Calculated properties

Q: What does MS-B86bl give for Pt4Ni (space group I4/m)?
A: The average DOS within approximately ±0.4 eV of the Fermi level is 1.319 states/eV per atom, the spin polarisation near the Fermi level is -22.43 % and the maximum local spin moment is 0.950 μB.

Q: What does N12 give for Zr₂CN (space group P3m1, #156)?
A: The average DOS within approximately ±0.4 eV of the Fermi level is 0.248 states/eV per atom.

Task: estimate the r²SCAN result for LuTi₂Al₄ (space group I4/mmm, #139).
Answer: average DOS within approximately ±0.4 eV of the Fermi level 0.829 states/eV per atom and ω_max(Γ) of the simulation cell 382.9 1/cm

Q: What does N12 give for CrHfAs₂ (space group P3̄m1, #164) ((0001) biaxial strain, ε = +2%)?
A: The average DOS within approximately ±0.4 eV of the Fermi level is 0.537 states/eV per atom, the maximum local spin moment is 2.237 μB, the energy relative to the unstrained structure is 6.521 meV/atom and the average in-plane stress (σ_xx + σ_yy)/2 (tensile > 0) is 3.085 GPa.

Task: estimate the SOGGA result for CaMo₂O₅ (space group Pmmn, #59) (at the lattice parameters of CaV₂O₅).
Answer: average DOS within approximately ±0.4 eV of the Fermi level 0.556 states/eV per atom

Q: What does r²SCAN give for eta-Mn3N2 (space group I4/mmm) (-2.4% uniaxial strain along [001], other dimensions held)?
A: The average DOS within approximately ±0.4 eV of the Fermi level is 0.316 states/eV per atom, the ω_max(Γ) of the simulation cell is 696.5 1/cm and the maximum local spin moment is 3.474 μB.
As measured, unstrained Mn3N2 (I4/mmm) has an ordered moment of 3.4 μB (for Mn, 11 K, neutron powder diffraction).

Q: What does r2SCAN+rVV10 give for PbP (space group C2/m)?
A: The average DOS within approximately ±0.4 eV of the Fermi level is 0.392 states/eV per atom.

Task: estimate the r2SCAN+rVV10 result for Pd₉InSb₂ (space group P3̄m1, #164) (at the lattice parameters of Ni₉InSb₂).
Answer: average DOS within approximately ±0.4 eV of the Fermi level 0.216 states/eV per atom

Q: What does r2SCAN+SOC give for MoTaNbAl₉ (space group Fmm2, #42)?
A: The average DOS within approximately ±0.4 eV of the Fermi level is 0.298 states/eV per atom.

Q: What does GGA-PBEsol give for Au₃LiZn₂ (space group P4/mmm, #123)?
A: The average DOS within approximately ±0.4 eV of the Fermi level is 0.256 states/eV per atom.

Q: What does r2SCAN+SOC give for TaNb₂Mo₂Rh (space group I4mm, #107) (pressure: 12 GPa)?
A: The average DOS within approximately ±0.4 eV of the Fermi level is 0.617 states/eV per atom.

Q: What does AM05 give for Au₂PbSb₂ (space group C2/m, #12)?
A: The average DOS within approximately ±0.4 eV of the Fermi level is 0.491 states/eV per atom.

Task: estimate the vdW-DF2 result for ZrMoTe₄ (space group Pmmn, #59).
Answer: average DOS within approximately ±0.4 eV of the Fermi level 0.719 states/eV per atom

Task: estimate the v2-sregTM result for CaNi₄O₈ (space group R3̄m, #166) (-1% strain applied along the [0001] axis).
Answer: average DOS within approximately ±0.4 eV of the Fermi level 0.427 states/eV per atom, spin polarisation near the Fermi level 26.37 % and maximum local spin moment 1.536 μB

Task: estimate the r2SCAN+rVV10 result for WMo2O8 (space group P-3m1).
Answer: average DOS within approximately ±0.4 eV of the Fermi level 0.269 states/eV per atom

Task: estimate the GGA-PBEsol result for Hf5Mo (space group Cmmm).
Answer: average DOS within approximately ±0.4 eV of the Fermi level 1.087 states/eV per atom

Task: estimate the HSE result for Pd₅Sn₇ (space group I4mm, #107).
Answer: average DOS within approximately ±0.4 eV of the Fermi level 0.298 states/eV per atom, Voigt–Reuss–Hill shear modulus 34.81 GPa, VRH-averaged elastic modulus E 93.42 GPa, stiffness matrix element C11 154.5 GPa, stiffness matrix element C12 79.40 GPa and stiffness matrix element C13 70.81 GPa

Task: estimate the MS-PBEl result for Mg₈Cu₂AlZn (space group P422, #89) (+1% strain applied along the [001] axis).
Answer: average DOS within approximately ±0.4 eV of the Fermi level 0.364 states/eV per atom, energy relative to the unstrained structure 0.355 meV/atom and axial stress under uniaxial loading (tensile positive) 0.851 GPa

Q: What does AM05 give for MnPtNi₂ (space group I4̄m2, #119)?
A: The average DOS within approximately ±0.4 eV of the Fermi level is 1.581 states/eV per atom, the spin polarisation near the Fermi level is 9.18 % and the maximum local spin moment is 3.180 μB.

Task: estimate the r²SCAN result for MgLaMn₂Al (space group F222, #22) (remark: doubtful: it relaxed to a cell whose proportions differ from the given one's by over 8%).
Answer: average DOS within approximately ±0.4 eV of the Fermi level 0.781 states/eV per atom, spin polarisation near the Fermi level -14.42 % and maximum local spin moment 3.991 μB

Q: What does vdW-DF3-opt1 give for TaMo₄ (space group I4/mmm, #139)?
A: The average DOS within approximately ±0.4 eV of the Fermi level is 0.521 states/eV per atom.

Task: estimate the r²SCAN result for FeNi₅Te₆ (space group R3̄, #148) (remark: doubtful).
Answer: average DOS within approximately ±0.4 eV of the Fermi level 0.579 states/eV per atom, spin polarisation near the Fermi level -5.93 %, ω_max(Γ) of the simulation cell 183.2 1/cm, maximum local spin moment 3.040 μB and excess enthalpy over a mechanical mixture of P63/mmc FeTe and P63/mmc NiTe 1.698 meV/atom

Task: estimate the HSE result for Nb₉Fe₂Ru (space group C2/m, #12) ((001) biaxial strain, ε = -1%).
Answer: average DOS within approximately ±0.4 eV of the Fermi level 0.465 states/eV per atom, energy relative to the unstrained structure 3.651 meV/atom and average in-plane stress (σ_xx + σ_yy)/2 (tensile > 0) -3.656 GPa

Task: estimate the GGA-PBEsol result for BaNi₂Ge₂O₇ (space group I4/mmm, #139) (remark: not the ground state).
Answer: average DOS within approximately ±0.4 eV of the Fermi level 0.268 states/eV per atom, spin polarisation near the Fermi level 24.09 %, Voigt–Reuss–Hill shear modulus 90.03 GPa, VRH-averaged elastic modulus E 230.4 GPa, stiffness matrix element C11 283.4 GPa and stiffness matrix element C12 109.4 GPa

Task: estimate the r2SCAN+rVV10 result for La3Y2LuSb3Bi3 (space group Cm).
Answer: average DOS within approximately ±0.4 eV of the Fermi level 0.130 states/eV per atom

Q: What does rMS-RPBEl give for hexagonal close-packed Ti?
A: The average DOS within approximately ±0.4 eV of the Fermi level is 1.219 states/eV per atom.

Task: estimate the r²SCAN result for Ru4NiPd3P4 (space group P-43m) (remark: doubtful).
Answer: average DOS within approximately ±0.4 eV of the Fermi level 0.495 states/eV per atom

Task: estimate the HSE result for Au₃Sn₆BiSb₂ (space group C2/m, #12) (+1.5% strain applied along the [001] axis).
Answer: average DOS within approximately ±0.4 eV of the Fermi level 0.401 states/eV per atom, energy relative to the unstrained structure 0.703 meV/atom and axial stress under uniaxial loading (tensile positive) 0.398 GPa

Q: What does LDA give for Ca₂PtFeN (space group P4/mmm, #123)?
A: The average DOS within approximately ±0.4 eV of the Fermi level is 0.879 states/eV per atom, the spin polarisation near the Fermi level is -46.36 % and the maximum local spin moment is 1.407 μB.

Q: What does r2SCAN+SOC give for AuPdSn (space group Imm2, #44)?
A: The average DOS within approximately ±0.4 eV of the Fermi level is 0.382 states/eV per atom.

Q: What does LDA give for Ta₈ZrNb (space group P1̄, #2)?
A: The average DOS within approximately ±0.4 eV of the Fermi level is 1.434 states/eV per atom.

Q: What does optB88-vdW give for La₃Bi₆SbAs₂ (space group C2/m, #12) ((010) biaxial strain, ε = -0.5%)?
A: The average DOS within approximately ±0.4 eV of the Fermi level is 0.580 states/eV per atom.